| Crystal | Space group | System | Method | Volume [Å³ per atom] | expt. |
|---|---|---|---|---|---|
| AlGaP2 | P3m1 | 4 + 4 superlattice | GGA-PBE | 20.9 | - |
| Cd3STeSe | Pmm2, no. 25 | (1+1) SL | PET-OMAD-S+D3(BJ) (machine-learned potential) | 27.8 | - |
| cubic SrTiO3 | Pm-3m | - | GGA-PBE | 12.3 | volume 11.91 Å³/atom (diffraction) |
| MoW3 | R-3m, no. 166 | - | EAM (force field) | 15.9 | - |
| NaLiTe2 | P3m1, no. 156 | - | PET-OMAD-S (machine-learned potential) | 27.8 | - |
| YScIn2Al2N6 | P3m1 | 2 + 2 superlattice | GGA-PBEsol | 11.2 | - |
| CoNiSi2Ge2 | R-3m, no. 166 | (4+4) SL | LDA | 13.3 | - |
| BaNiPdAs2 | P2/m, no. 10 | (2+2) SL | GGA-PBE | 21.4 | - |
| SiGe | Pmma, no. 51 | (2+2) SL | GFN1-xTB (tight binding) | 23.1 | - |
| ZrVRe | Imma | - | PET-OMAD-S (machine-learned potential) | 16.6 | - |
| Hf2CN | P4/mmm, no. 123 | (1+1) SL | GGA-PBE | 12.1 | - |
| Zr2HfCN2 | I4/mmm, no. 139 | - | PET-OMat-S (machine-learned potential) | 12.3 | - |
| SnGe | R-3m, no. 166 | - | r²SCAN | 29.1 | - |
| ZrTiCr2N4 | P4/mmm, no. 123 | (2+2) SL | PET-OMat-S (machine-learned potential) | 10.1 | - |
| TaWMo2As2P2 | Pm, no. 6 | (1+1) SL | SevenNet-l3i5 (machine-learned potential) | 15.9 | - |
| In2AlGaAsSb3 | Pmm2 | 1 + 1 superlattice | GGA-PBE | 31.4 | - |
| Li4BaNaSi2 | Pmm2, no. 25 | (1+1) SL | GGA-PBE | 22.9 | - |
| zinc-blende GaP | F-43m | - | GGA-PBEsol | 20.1 | volume 20.24 Å³/atom (diffraction) |
| Ti6AlInC2 | Pmma | 2 + 2 superlattice | PET-OMAD-S (machine-learned potential) | 14.5 | - |
| CdHgZn2S2Se2 | P3m1, no. 156 | (2+2) SL | PET-OMAD-S (machine-learned potential) | 23.6 | - |
| AgCu2In | P4/mmm, no. 123 | - | MACE-MPA-0 (machine-learned potential) | 15.9 | - |
| Cd4S2TeSe | I-42m, no. 121 | - | GGA-PBEsol | 27.8 | - |
| Zn2AlInP2S2 | R3m, no. 160 | (1+1) SL | GGA-PBEsol | 21.2 | - |
| Ta | Im-3m, no. 229 | - | r²SCAN | 18.1 | volume 18.01 Å³/atom (diffraction) |
| Cd2ZnHgS2Se2 | R3m | 1 + 1 superlattice | Stillinger-Weber (force field) | 25.1 | - |
| Ga2Al2AsP2Sb | Pm, no. 6 | - | GFN1-xTB (tight binding) | 23.2 | - |
| InGaAl2P4 | Pm | 2 + 2 superlattice | GGA-PBEsol | 21.5 | - |
| FeCoNi | P3m1, no. 156 | - | EAM (force field) | 11.2 | - |
| CdHgZn2Te4 | P3m1, no. 156 | (2+2) SL | MACE-MPA-0 (machine-learned potential) | 33.2 | - |
| Ni2AgSn | Fm-3m | - | SevenNet-l3i5 (machine-learned potential) | 14.9 | - |
| zinc-blende AlSb | - | - | GGA-PBE | 30.3 | volume 28.86 Å³/atom (diffraction) |
| BiTeF | P6_3mc, no. 186 | - | PET-MAD-S 1.6 (machine-learned potential) | 28.1 | - |